DFT results

r²SCAN+D3 predicts that Cr (Im-3m) has a site-resolved spin magnetic moment of Cr of 2.41 μB. In experiments on it, the ordered moment is 0.4 μB (bcc, for Cr, approximate value).
BEEF-vdW predicts that Cr5 Si3 (#140) has a site-resolved spin magnetic moment of Cr of 0.00 μB and a site-resolved spin magnetic moment of Si of 0.00 μB.
r²SCAN with its own U and V gives eskolaite (Cr2O3) (structure from r2SCAN with a Hubbard U correction) a site-resolved spin magnetic moment of Cr of 2.48 μB. In the lab, it shows an ordered moment of 2.76 μB (corundum, for Cr, extrapolated to 0 K).
MS2 gives spinel HgCr2S4 a site-resolved spin magnetic moment of Cr of 2.69 μB. Measurements on it find an ordered moment of 2.7 μB (for Cr, 1.5 K, neutron powder diffraction).
PBE0 gives B4 Cr3 (#71) a site-resolved spin magnetic moment of Cr of 2.38 μB.
HSE06 hybrid DFT predicts that magnesiochromite (MgCr2O4) has a site-resolved spin magnetic moment of Cr of 2.46 μB. In the lab, it shows an ordered moment of 2.2 μB (spinel, for Cr).
B3LYP predicts that pseudo-hollandite TlCr5Se8 has a site-resolved spin magnetic moment of Cr of 3.02 μB.
vdW-DF2 gives ZnCr2O4 (Fd-3m) a site-resolved spin magnetic moment of Cr of 2.38 μB.
optB86b-vdW predicts that Cr2 K3 P3 S12 (#14) (remark: it relaxed far from the starting structure) has a site-resolved spin magnetic moment of Cr of 2.63 μB.
HSE06 hybrid DFT gives monoclinic CrS a site-resolved spin magnetic moment of Cr of 3.41 μB. Experiment gives it an ordered moment of 3.4 μB (for Cr, 77 K).
r²SCANh predicts that CuCrO2 (R-3m) has a site-resolved spin magnetic moment of Cr of 2.44 μB. In the lab, CuCrO2 (R-3m) shows an ordered moment of 2.8 μB (single crystal, for Cr, 5 K, neutron diffraction).
PBE+D3 gives A15 Cr3Si a site-resolved spin magnetic moment of Cr of 0.00 μB.
MS2 gives spinel CdCr2O4 (Fd-3m) a site-resolved spin magnetic moment of Cr of 2.39 μB.
revPBE+D3 gives Cr1 P4 (#15) a site-resolved spin magnetic moment of Cr of 0.00 μB.
r²SCAN+D4 gives LiCrGe2O6 pyroxene a site-resolved spin magnetic moment of Cr of 2.36 μB. When it is measured, the ordered moment is 2.33 μB (for Cr).
AM05 predicts that hexagonal CrH (#194) has a site-resolved spin magnetic moment of Cr of 0.00 μB.
DFT (PBE) gives Cr5 Ge3 (#140) a site-resolved spin magnetic moment of Cr of 1.30 μB.
DFT (PBE) gives tongbaite (Cr3C2) a site-resolved spin magnetic moment of Cr of 0.00 μB and a site-resolved spin magnetic moment of C of 0.00 μB.
revTPSS gives B3 Cr5 (#140) a site-resolved spin magnetic moment of Cr of 0.00 μB.
DFT (PBE) gives Cr2SiO4 (Fddd) a site-resolved spin magnetic moment of Cr of 2.63 μB.
optB86b-vdW gives Cr1 O6 Sc3 (#148) a site-resolved spin magnetic moment of Cr of 2.38 μB.
r2SCAN meta-GGA predicts that CrCl3 (C2/m) has a site-resolved spin magnetic moment of Cr of 2.72 μB. In the lab, CrCl3 (vacancy-ordered CdCl2 type) shows an ordered moment of 3 μB (for Cr).
BLYP predicts that 211 MAX phase Cr2AlC has a site-resolved spin magnetic moment of Cr of 0.68 μB and a site-resolved spin magnetic moment of C of 0.03 μB.
PBE+D3 gives A15 Cr3Ir a site-resolved spin magnetic moment of Cr of 0.85 μB.
vdW-DF-cx gives Cr2GeC MAX phase a site-resolved spin magnetic moment of Cr of 0.60 μB.
r²SCANh predicts that Cr23C6 (Fm-3m) has a site-resolved spin magnetic moment of Cr of 3.46 μB.
MS2 gives AlB2-type CrB2 (P6/mmm) a site-resolved spin magnetic moment of Cr of 1.52 μB. As measured, it has an ordered moment of 0.5 μB (hexagonal C32 (AlB2-type), single crystal, for Cr, neutron scattering).
rVV10 predicts that CrSi (P213) has a site-resolved spin magnetic moment of Cr of 0.00 μB.
BEEF-vdW predicts that C15 ZrCr2 has a site-resolved spin magnetic moment of Cr of 0.00 μB.
AM05 predicts that Cl2 Cr1 (#58) has a site-resolved spin magnetic moment of Cr of 3.26 μB. As measured, it has an ordered moment of 3.68 μB (for Cr, 4.2 K).
revPBE+D3 predicts that A15 Cr3Ga has a site-resolved spin magnetic moment of Cr of 0.00 μB.
MS2 predicts that Cl1 Cr1 O1 (#59) has a site-resolved spin magnetic moment of Cr of 2.37 μB.